{"formula": "TaW2Mo2", "sg": "C2/m, No. 12", "xc": "DFT-r2SCAN", "cell volume per atom [A^3/atom]": 16.2}
{"formula": "delta′-NbN (10-10)", "sg": "P63/mmc, No. 194", "case": "10.3 Å film", "xc": "DFT-PBEsol", "density of electronic states g(E) within roughly 0.2 eV on either side of the Fermi level [states/eV per atom]": 0.511}
{"formula": "NaCdSb (010)", "sg": "Pnma, No. 62", "case": "9.4 Å film", "xc": "DFT (LDA)", "remark": "doubtful: it includes the strain energy of another functional's geometry", "surface energy per unit area [J/m^2]": 0.48}
{"formula": "Li4MgHg2Ge", "sg": "R3m", "case": "(11-20) surface, 11.4 Å film", "xc": "PET-MAD-S 1.6 (machine-learned potential)", "surface energy per unit area [J/m^2]": 0.64}
{"formula": "AuAg", "case": "slab model of the (11-20) surface, about 9 Å thick ({110} on the underlying cubic axes), with Hg for the outermost Ag", "xc": "DFT-PBEsol", "average nearest-neighbor distance [Å]": 2.811, "thickness d from the bottommost to the topmost atom [Å]": 7.488, "dNN between a substituted site and the rest of the film [Å]": 2.881}
{"formula": "TaMoSe4", "sg": "Cm, No. 8", "case": "2D form, 1 layer", "xc": "DFT (LDA)", "electron work function [eV]": 5.72}
{"formula": "B2 YRh (110)", "case": "7.2 Å film", "xc": "MACE-MPA-0 (machine-learned potential)", "surface energy per unit area [J/m^2]": 1.12}
{"formula": "chalcopyrite MgSiN2 (110)", "case": "4.9 Å film", "xc": "DFT-PBEsol", "theoretical direct gap Eg,dir [eV]": 2.244, "expt.": "MgSiN2 (Pna21): smallest direct gap 6.35 eV (film, optical transmittance)"}